Computed values

dolomite (CaMg(CO<sub>3</sub>)<sub>2</sub>) by RPBE => bulk elastic modulus 77 GPa [experiment: bulk modulus = 94.9 GPa (dolomite, isotropic polycrystal average)]
hcp Tc by GGA-PBE => bulk elastic modulus 299 GPa [experiment: bulk modulus = 281 GPa]
zinc oxide (ZnO) by rev-vdW-DF2 => bulk elastic modulus 136 GPa [experiment: bulk modulus = 139 GPa (wurtzite, low-temperature limit)]
orthorhombic RbTiO(PO<sub>4</sub>) (Pna2<sub>1</sub>) by MS2 => bulk elastic modulus 89 GPa
cyanospinel K<sub>2</sub>Zn(CN)<sub>4</sub> by vdW-DF3-opt2 => bulk elastic modulus 20 GPa
delafossite CuCrO<sub>2</sub> by r2SCAN+U, Reuss's bound at 300 K => bulk elastic modulus 156 GPa [experiment: bulk modulus = 156 GPa (delafossite, powder, 298 K, 3rd-order Birch-Murnaghan fit, high-pressure XRD)]
Ta<sub>4</sub>AlC<sub>3</sub> MAX phase by vdW-DF3-opt2 => bulk elastic modulus 246 GPa [experiment: bulk modulus = 261 GPa (powder, anvil cell compression)]
trigonal Mg<sub>3</sub>Bi<sub>2</sub>, using the r2SCAN-rVV10 relaxed structure by RPA => bulk elastic modulus 44 GPa [experiment: bulk modulus = 38.4 GPa (resonant ultrasound spectroscopy)]
pyrochlore Yb<sub>2</sub>Ti<sub>2</sub>O<sub>7</sub> by revPBE => bulk elastic modulus 162 GPa [experiment: bulk modulus = 219 GPa (high-pressure X-ray diffraction)]
Ti<sub>2</sub>InC MAX phase by rVV10 => bulk elastic modulus 127 GPa [experiment: bulk modulus = 148 GPa (MAX phase)]
cubic Mg<sub>2</sub>Si by r2SCAN+D4 => bulk elastic modulus 60 GPa [experiment: bulk modulus = 55 GPa (Voigt average from measured stiffnesses)]
cadmium telluride (CdTe) by r2SCAN+D3 => bulk elastic modulus 42 GPa [experiment: bulk modulus = 42 GPa (zincblende, powder, high-pressure XRD)]
hcp Y by PBEsol, Reuss's bound at 300 K, on the crystal relaxed again in that => bulk elastic modulus 42 GPa [experiment: bulk modulus = 41.2 GPa (CRC Handbook value)]
Y-124 (Ba<sub>2</sub>YCu<sub>4</sub>O<sub>8</sub>) by LAK => bulk elastic modulus 111 GPa [experiment: bulk modulus = 112 GPa (powder, fitted with B' = 8, high-pressure X-ray diffraction)]
Hf<sub>2</sub>SnC MAX phase (P6<sub>3</sub>/mmc) by LDA => bulk elastic modulus 158 GPa [experiment: bulk modulus = 169 GPa (MAX phase)]
CsCl-type LaAg by rVV10 => bulk elastic modulus 54 GPa [experiment: bulk modulus = 48.9 GPa (270 K, from measured elastic constants)]
B1 NbC by revPBE+D3 => bulk elastic modulus 324 GPa [experiment: bulk modulus = 300 GPa (room-temperature experiment of Brown et al. 1966)]
BaB6 (Pm-3m) by LAK => bulk elastic modulus 148 GPa
Mo2BC (Cmcm) by B3LYP => bulk elastic modulus 321 GPa
La<sub>2</sub>Zr<sub>2</sub>O<sub>7</sub> pyrochlore by optB88-vdW => bulk elastic modulus 163 GPa [experiment: bulk modulus = 168 GPa (powder, synchrotron XRD in a diamond anvil cell)]
wurtzite GaN (P63mc) by PBE+D3 => bulk elastic modulus 181 GPa [experiment: bulk modulus = 188 GPa (hexagonal)]
LuNi2B2C (I4/mmm) by LDA => bulk elastic modulus 223 GPa
Fe2TiO4 (Imma) by GGA-PBEsol => bulk elastic modulus 176 GPa [experiment: Fe2TiO4 (spinel, Fd-3m): bulk modulus = 121 GPa]
YAG (Y3Al5O12) (Ia-3d) by GGA-PBEsol => bulk elastic modulus 181 GPa [experiment: bulk modulus = 185 GPa (garnet, single crystal)]